| Compound | Space group | Case | Functional | Remark | Result | experiment |
|---|---|---|---|---|---|---|
| Ti2Rh2Co2ZnAl | No. 42 | - | r²SCAN | - | D_calc 8.104 g/cm^3; average nearest-neighbor distance 2.553 Å; unit-cell parameter a 8.466 Å; unit cell dimension b 8.472 Å; c-axis length 11.70 Å | - |
| ordered Mg0.25Cd0.75O | No. 47 | +3% biaxial strain in the (001) plane, other dimensions held | PET-OMat-S (machine-learned potential) | - | strain energy Es 19.05 meV/atom; mean in-plane stress σ∥ (positive = tensile) 7.519 GPa | - |
| Ca4PSe2Cl | No. 139 | - | GGA-PBEsol | - | Voigt–Reuss–Hill shear modulus 31.65 GPa; modulus of elasticity (Hill average) 77.66 GPa; c11 117.8 GPa; c12 18.94 GPa; c13 19.03 GPa | - |
| IrGe | No. 12 | - | rVV10 | - | formation energy -0.1 eV atom⁻¹ | IrGe (Pnma): formation enthalpy = -66.2 kJ/mol (by direct synthesis calorimetry) |
| ordered SrCuCrTe0.5S2.5 | No. 6 | - | r²SCAN | - | mean first-shell distance at the Sr site 3.233 Å | - |
| C6H2B2Cl2O4 | No. 2 | - | vdW-DF2 | - | atomic volume 13 Å³ per atom | volume = 13.04 Å³/atom (100 K, diffraction) |
| MgTiAg4 | No. 65 | +0.75% uniaxial strain along [100] | HSE12 | - | atomic volume 17 Å³ per atom | - |
| HfFeNiSi2 | No. 119 | - | PET-OMat-S (machine-learned potential) | - | atomic volume 13 Å³ per atom | - |
| LiGe2 | R-3m | - | DFT-LDA | - | atomic volume 18 Å³ per atom | - |
| LuBiO4 | No. 88 | - | GGA-PBEsol | doubtful | hole effective mass (harmonic mean over directions) 2.565 m0 | - |
| NiNb2S4Se2 | No. 12 | +1.2% shear strain between [001] and [010] | DFT-LDA | - | near-Fermi-level density of states (DOS, window half-width ≈ 0.2 eV) 0.195 states/eV per atom | - |
| K2HgSiTe4 | No. 132 | P-42m order with 0% unlike pairs | SOGGA | - | calculated energy band gap 0.0 eV | - |
| Ti2SiSbTe2 | No. 115 | on the lattice of Ti2SiAsTe2 | r2SCAN+D3(BJ) | - | bulk modulus B0 76 GPa | - |
| Al6NP4As | No. 156 | at 4 GPa | r²SCAN | - | median optical excitation energy 5.511 eV | - |
| Be3Hg3SeTe5 | P3m1 | +2% uniaxial strain along [0001], other dimensions held | MS-B86bl | - | strain energy Es 3.680 meV/atom; uniaxial stress (+ tensile, − compressive) 2.087 GPa | - |
| CdZnSe2 | P3m1 | - | SCAN | - | calculated lowest direct bandgap 1.119 eV | CdZnSe2 (alloy, F-43m): band gap = 2.1 eV (experimental value quoted from Adachi's 2009 compilation) |